compound, space group, system, functional, remark, calculated energy gap [eV], experiment
cubic ZnBe3Se4, P-43m, -, DFT (PBEsol), -, 2.55, -
monoclinic BiSO3F, P21/m, -, HSE06 hybrid DFT, -, 4.56, -
trigonal W2HfS6, P-31m, -, r2SCAN meta-GGA, -, 0.00, -
Zn2SiO4, I-42d, -, CAM-B3LYP+SOC, -, 7.94, "Zn2SiO4 (willemite, R-3): band gap = 5.4 eV"
cubic AlNiMoTi, F-43m, -, r2SCAN meta-GGA, -, 0.00, -
orthorhombic VZrAs, Fmmm, -, PBEsol+DMFT, -, 0.00, -
tetragonal MoTiN, P4/nmm, on the lattice of HfMoN, r2SCAN+SOC, -, 0.00, -
tetragonal TaAsO5, P4/nmm, -, DFT-LDA, -, 3.70, -
LuNbO4, Cmcm, -, r2SCAN meta-GGA, -, 4.73, -
trigonal MoVN2, P312, -, DFT (PBEsol), -, 0.00, -
monoclinic Cs4Si2AsP3, Cm, -, r2SCANh, -, 2.07, -
rutile HfO2, P42/mnm, +1% biaxial strain in the (001) plane, DFT (PBEsol), -, 3.82, unstrained HfO2 (phase not stated): band gap = 5.9 eV
tetragonal MnCrCaP2, I-4m2, "+3% biaxial strain in the (100) plane, other dimensions held", HSE06 hybrid DFT, -, 0.00, -
cubic NbScSr2O6, Fm-3m, -, DD-r2SCANH+SOC, -, 5.12, -
MnCo2Sn3, Cmmm, -, HSEsol, doubtful: it relaxed to a cell whose proportions differ from the given one's by over 8%, 0.00, -
trigonal ZnAgLaSb2, P3m1, -, r2SCAN meta-GGA, -, 0.27, -
triclinic Hg4Pb2Se3S3, P1, +1% biaxial strain in the (001) plane, WC, -, 1.30, -
orthorhombic ZrSi2C3, Imm2, -1.2% biaxial strain in the (100) plane, HSE06 hybrid DFT, -, 1.04, -
cubic SnMg6O8, Fm-3m, -, LDA+U, -, 3.88, -
ZrGaAl2, Fmmm, -, HISS, -, 0.00, -
orthorhombic Sn3PbSe4, Cmmm, -, LAK, -, 0.15, -
baddeleyite-type NbNO, P21/c, -, DFT (PBEsol), -, 1.57, "NbNO (P21/c): optical gap = 2.1 eV (at an unstated temperature, on a film)"
MnTe, F-43m, -, HSE06 hybrid DFT, -, 1.68, "MnTe (zincblende, F-43m): band gap = 3.2 eV (film, s-p bandgap, MBE epilayer, optical reflectance)"
Y2Ni2GeSi, P-6m2, -, DFT (PBEsol), -, 0.00, -
hexagonal SnPtMg2, P63/mmc, -, HISS, -, 0.00, -
trigonal LaCsSe2O8, P-3m1, on the lattice of CsLaS2O8, PBE0, -, 7.07, -
monoclinic Cd2Ca3Se4Te, Cm, -, evGW@r2SCAN, -, 2.48, -
Zr4AsN2S, P-6m2, -, HSEsol, -, 0.00, -
orthorhombic B3AlP3As, Pmm2, -, HSE06 hybrid DFT, -, 0.67, -
Cu2ZnTiS2Se2, Fmm2, -, r2SCAN meta-GGA, -, 0.58, -
Al2PAs, Pmc21, -, CAM-B3LYP, -, 5.19, -
monoclinic tetrafluoroethylene, P21/c, at 1 GPa, DSH, -, 9.90, -